## ScNaSSe in R3m
HSE results
calculated smallest direct gap: 3.236 eV

## AgMnAlTe3 in Cm
GGA-PBEsol results
remark: not the ground state
volume: 29.9 Å³/atom

## PbGe13 in I-4m2
MVS results
calculated band gap: 0.70 eV

## Rh2CdHg3 in Cmmm, +3% uniaxial strain along [010], other dimensions held
PET-OMat-S (machine-learned potential) results
remark: without LO-TO splitting
highest zone-center phonon: 146 cm-1

## Sc₂SnSe₄ in Fd-3m
LDA results
calculated band gap: 0.39 eV

## B3As2Sb in Imm2
GGA-PBEsol results
lattice constant a: 3.483 Å
lattice constant b: 10.45 Å
lattice constant c: 4.933 Å
density: 5.622 g/cm³
mean distance to the nearest neighbour: 2.095 Å
shortest distance from B to its first shell of neighbours: 2.069 Å

## BaCaCdTe₃ in Cmcm
r²SCAN+D3(BJ) results
remark: doubtful: it includes the strain energy of another functional's geometry
formation energy: -1.51 eV/atom

## Al₂Cu in C2/m
r²SCAN results
resistivity at 300 K: 5.8 μΩ cm
measured: Al2Cu (I4/mcm): resistivity 6.5 μΩ cm (295 K)